DFT results

At the r²SCAN level, B2 LuAu (space group #221) shows a mean atomic volume of 21.5 A^3/atom. As measured, it has a volume of 21.35 Å³/atom (diffraction).

According to PBEsol, ZnO (space group F-43m) has a mean atomic volume of 11.8 A^3/atom. In experiments on ZnO (P63mc), the volume is 11.90 Å³/atom (298 K, diffraction).

According to PET-OMat-S (machine-learned potential), CaCN2 (space group #166) (uniaxially strained by +4.5% along [0001]) has an average lattice thermal conductivity at room temperature of 12.42 W/m-K, a κ_lat ⊥ c at room temperature of 11.56 W/m-K, a c-axis lattice thermal conductivity at room temperature of 14.13 W/m-K and a directionally averaged lattice thermal conductivity at room temperature without isotope scattering of 12.62 W/m-K.

According to PET-OMAD-S (machine-learned potential), antiperovskite Ca3NBi (space group #221) has a G_Hill of 51.31 GPa, a Hill Young's modulus EH of 119.2 GPa, a single-crystal elastic constant C11 of 124.0 GPa, a single-crystal elastic constant C12 of 26.06 GPa, a single-crystal elastic constant C44 of 52.92 GPa and a νH of 0.162.

At the PBE level, zincblende InP (space group #216) (uniaxially strained by +3% along [001]) shows a mean atomic volume of 26.7 A^3/atom. Measurements on unstrained InP (F-43m) find a volume of 25.27 Å³/atom (diffraction).

At the PBEsol level, Na4HI3 (space group #221) shows a mean atomic volume of 30.4 A^3/atom.

At the LDA level, YScGaN3 (space group P3m1) shows a harmonic average of the effective mass of holes over crystal directions of 0.646 mₑ.

At the PBEsol level, WC-type NbN (space group P-6m2) (+2% uniaxial strain along [11-20]) shows a mean atomic volume of 10.8 A^3/atom. Measurements on unstrained NbN (P-6m2) find a volume of 10.44 Å³/atom (diffraction).